Formula	Symmetry	System	Method	Cell volume per atom [A^3/atom]	experiment
lithium niobite	P6$_3$/mmc	+1.5% biaxial strain in the (0001) plane	PET-MAD-S 1.6 (machine-learned potential)	9.8	unstrained LiNbO2 (P63/mmc): volume 9.66 Å³/atom (diffraction)
AlZrC$_2$	R$\bar{3}$m	-	SevenNet-0 (machine-learned potential)	11.5	-